First-principles data

LaRhSi<sub>2</sub> in No. 63, (001) surface plane, 4.2 Å thin film
functional: HSE12s+SOC
remark: doubtful: it includes the strain energy of another functional's geometry
surface energy: 1.4 J/m2

K<sub>2</sub>CaMgAs<sub>2</sub> in No. 115, Si dopant on an As site, on 1 of 8 sublattice sites
functional: r2SCAN meta-GGA
net spin moment of the cell: 1 μB

4H-Ag in P63/mmc
functional: DFT (PBEsol)
remark: doubtful: the k-mesh, or the interpolation on it, may be too coarse
lattice constant a: 2.854 Å
lattice constant c: 9.446 Å
measured: a = 2.886, c = 10 Å (diffraction)

HfSTe in P3m1, sheet, 2 layers
functional: HSE06+D3(BJ)
theoretical band gap: 0.4 eV

Mn<sub>2</sub>FeCo in No. 119, (100) surface plane, 3.5 Å thin film
functional: DFT (PBEsol)
work function: 4.0 eV

Sr<sub>2</sub>MgGa<sub>3</sub>Sn<sub>4</sub> in No. 115
functional: MS-B86bl
density of states within about 0.4 eV of the Fermi level: 0.375 states/eV per atom

UCo in I213, (110) surface, 4.4 Å film
functional: SOGGA
largest spin moment on one atom: 1.136 μB

Y<sub>2</sub>ScGaN<sub>4</sub> in No. 12
functional: r2SCAN meta-GGA
energy of formation: -1.5 eV/atom